We ran DFT-HSE06 on orthorhombic MnBi2 (space group Pnnm, no. 58) (remark: not the ground state; doubtful: it relaxed to a cell whose proportions differ from the given one's by over 8%) and found that its volume is 28.4 Å³/atom.
We ran vdW-DF-cx on tetragonal Co2GeS4 (space group I-42m, no. 121) (in the Mn2GeS4 lattice) and found that its highest spin moment of any atom is 1.558 μB.
When monoclinic LaLuY2O6 (space group Pm, no. 6) (-1% uniaxial deformation along [100]) is calculated with DFT-r2SCAN, the distance from Y to its farthest first-shell neighbor is 2.545 Å and the avg. transverse strain ε_T is 0.264 %.
When tetragonal ScRhCu2 (space group P4/mmm, no. 123) is calculated with DFT-PBEsol, the wavenumber of the lowest-lying optical phonon at the Brillouin zone centre (negative if imaginary) is 158.9 1/cm.
We ran DFT-HSE06 on tetragonal As2CuO4 (space group P4/ncc, no. 130) (remark: not the ground state) and found that its calculated E_gap is 2.18 eV.
In the lab, HgTe (zinc blende, F-43m) shows a highest zone-centre phonon of 116 cm⁻¹ (film, 1.5 K, resonant Raman scattering). We ran DFT-r2SCAN on tetragonal HgTe (mercury telluride) (space group P4_2/mnm, no. 136) (biaxially strained by +0.5% in the (001) plane) (remark: without LO-TO splitting) and found that its highest phonon wavenumber at q = 0 (without LO–TO splitting) is 134 1/cm.
When tetragonal ordered In0.5Ga0.5N (space group I-42d, no. 122) (+1% (001) biaxial strain, out-of-plane dimension fixed) is calculated with DFT-PBEsol, the strain-induced change in total energy is 2.735 meV per atom and the average in-plane stress (tensile positive) is 3.354 GPa.
We ran DFT-PBEsol on cubic Tl3VSe4 (space group I-43m, no. 217) and found that its mean high-frequency relative permittivity is 10.08, its n_avg (long-wavelength limit, mean over directions) is 3.175 and its n_e − n_o is 0.000.
We ran DFT-r2SCAN on K5AuCl4 (space group C2/m) and found that its m_e* is 0.85 m0.
When tetragonal MgIn2SnAs4 (space group I-42m, no. 121) is calculated with DFT-HSE06, the calculated E_g (direct) is 0.845 eV.
We ran DFT-r2SCAN on orthorhombic Cd3PbTe4 (space group Pmm2, no. 25) and found that its calculated E_gap is 1.25 eV.
We ran optB86b-vdW on BaSrPtBr (space group P21/m) (remark: doubtful: it includes the strain energy of another functional's geometry) and found that its E_form is -1.42 eV per atom.
We ran LAK on rhombohedral BaNiCu2 (space group R3m, no. 160) and found that its calculated E_gap is 0.00 eV.
When AlZr2Au3 (space group P4/mmm) is calculated with vdW-DF-cx (remark: doubtful), the near-Fermi-level density of states (DOS, window half-width ≈ 0.2 eV) is 0.736 states/eV per atom.
We ran HSE06+BSE on orthorhombic CdBe3S3Se (space group Pmm2, no. 25) and found that its index of refraction at 589 nm (excitons included) is 2.520.
We ran optB86b-vdW on cubic Ir4Sn3Pb5 (space group P-43m, no. 215) and found that its shear modulus (VRH average) is 27.05 GPa, its VRH-averaged elastic modulus E is 74.54 GPa, its highest phonon frequency at q = 0 for the cell used in the calculation is 150.3 1/cm, its Poisson's ratio (Hill) is 0.378, its isotropic aggregate V_P is 3.291 km/s and its transverse acoustic velocity v_T in polycrystalline form is 1.457 km/s.
When cubic Na3TeF (space group Pm-3m, no. 221) (biaxially strained by -2.4% in the (001) plane) is calculated with WC, the wavenumber of the lowest-lying optical phonon at the Brillouin zone centre (negative if imaginary) is 105.5 1/cm.
When cubic Ag3AsSe4 (space group P-43m, no. 215) is calculated with DFT-HSE06 (remark: without LO-TO splitting), the highest phonon wavenumber at q = 0 (without LO–TO splitting) is 265 1/cm.
When rhombohedral Zr3Mo2 (space group R-3m, no. 166) is calculated with DFT-PBEsol, the volume is 19.0 Å³/atom.
When orthorhombic In2GaAsP2 (space group Imm2, no. 44) is calculated with DFT-PBEsol, the E_form is -0.25 eV per atom.
We ran DFT (LDA) on orthorhombic La2AlSi2 (space group Immm, no. 71) (remark: without LO-TO splitting) and found that its highest phonon wavenumber at q = 0 (without LO–TO splitting) is 328 1/cm.
We ran HSE06+D3(BJ) on triclinic ordered WSe0.75S0.75Te0.5 (space group P1, no. 1) and found that its direction-averaged hole mass m_h (harmonic mean) is 0.697 m0, its shear modulus (VRH average) is 53.04 GPa, its VRH-averaged elastic modulus E is 127.8 GPa, its highest phonon frequency at q = 0 for the cell used in the calculation is 420.1 1/cm, its mixing energy relative to W2S3Te and W2Se3Te in the Cm structure is 9.267 meV per atom and its Poisson's ratio (Hill) is 0.204.
Experimentally, ZnB2O4 (phase not stated) has a density of 4.2 g/cm³ (single crystal). We ran DFT-r2SCAN on orthorhombic ZnB2O4 (zinc metaborate) (space group Cccm, no. 66) and found that its density ρ is 4.345 g/cm^3, its avg. NN distance r_NN is 1.581 Å, its a-axis length is 4.036 Å, its b lattice parameter is 7.572 Å, its unit cell dimension c is 7.552 Å and its Zn-site bond length averaged over the 8 nearest neighbours is 2.280 Å.
We ran DFT-r2SCAN on Li2ZrP2 (space group P-3m1) and found that its wavenumber of the lowest-lying optical phonon at the Brillouin zone centre (negative if imaginary) is 161.9 1/cm.